- HP-clinoenstatite magnesium metasilicate, C atom occupying a Si lattice site, doped with 8.33% carbon: HISS (remark: doubtful: the cell isn't fully relaxed) calculated width of the largest electronic gap close to E$_{F}$ 7.986 eV, calculated ε(lowest unoccupied) − ε(highest occupied) 7.986 eV; vs measured: undoped MgSiO3 (enstatite, Pbca): band gap 8.8 eV (300 K, normal-incidence specular reflectance)
- monoclinic Cu$_{4}$Ga$_{3}$AlO$_{8}$ [P2/m]: DD-r2SCANH calculated width of the largest electronic gap close to E$_{F}$ 3.203 eV, calculated ε(lowest unoccupied) − ε(highest occupied) 3.203 eV
- monoclinic KFeAgF$_{6}$ [C2]: DFT-HSE06 (remark: doubtful: two programs disagree under PBEsol) calculated width of the largest electronic gap close to E$_{F}$ 2.975 eV
- orthorhombic In$_{4}$Al$_{3}$As$_{7}$ [Imm2], Ge atom occupying an As lattice site (next to 3 Al and 1 In), 1 out of 14: DFT-HSE06 calculated width of the largest electronic gap close to E$_{F}$ 0.955 eV, calculated ε(lowest unoccupied) − ε(highest occupied) 0.000 eV
- rhombohedral Sr$_{3}$B$_{2}$O$_{6}$ [R$\bar{3}$c]: B3LYP calculated width of the largest electronic gap close to E$_{F}$ 6.587 eV, calculated ε(lowest unoccupied) − ε(highest occupied) 6.587 eV
- rhombohedral Li$_{4}$OsH$_{6}$ [R$\bar{3}$c], Co atom occupying an Os lattice site, 1 out of 4: DSH calculated width of the largest electronic gap close to E$_{F}$ 2.717 eV, calculated ε(lowest unoccupied) − ε(highest occupied) 0.000 eV, cell spin magnetic moment 1 Bohr magnetons, largest local magnetic moment (spin contribution) 1.107 Bohr magnetons
- rhombohedral Y$_{3}$Sc$_{2}$In$_{2}$N$_{7}$ [R3m], neutral In on the Sc site (site 1 of 2), simulation box of 42 atoms: DFT-HSE06 calculated width of the largest electronic gap close to E$_{F}$ 2.280 eV, calculated ε(lowest unoccupied) − ε(highest occupied) 2.280 eV
- hexagonal lanthanum bromide, Se atom occupying a Br lattice site, 1 out of 18: DD-r2SCANH (remark: doubtful) calculated width of the largest electronic gap close to E$_{F}$ 2.698 eV; vs measured: undoped LaBr3 (P63/m): optical gap 5.4 eV (10 K, synchrotron luminescence excitation spectra)
- W$_{2}$S$_{3}$Te, Se atom occupying a S lattice site (site 2 of 3) in a sheet, doped with 8.33% selenium: HISS calculated width of the largest electronic gap close to E$_{F}$ 2.210 eV, calculated ε(lowest unoccupied) − ε(highest occupied) 2.210 eV
- ZnS [P3m1]: DFT-HSE06 calculated width of the largest electronic gap close to E$_{F}$ 3.416 eV, calculated ε(lowest unoccupied) − ε(highest occupied) 3.416 eV; vs measured: ZnS (phase not stated): band gap 3.68 eV (300 K, direct)
- orthorhombic Ga$_{2}$AlN$_{3}$ [C222$_{1}$], neutral Ga on the Al site, simulation box of 48 atoms: DFT-HSE06 calculated width of the largest electronic gap close to E$_{F}$ 3.732 eV, calculated ε(lowest unoccupied) − ε(highest occupied) 3.732 eV; vs measured: Ga2AlN3 (alloy, P63mc): band gap 4.09 eV (film, photoluminescence peak)
- O1-nickel dioxide: HSE06+D3(BJ) calculated width of the largest electronic gap close to E$_{F}$ 2.390 eV, calculated ε(lowest unoccupied) − ε(highest occupied) 2.390 eV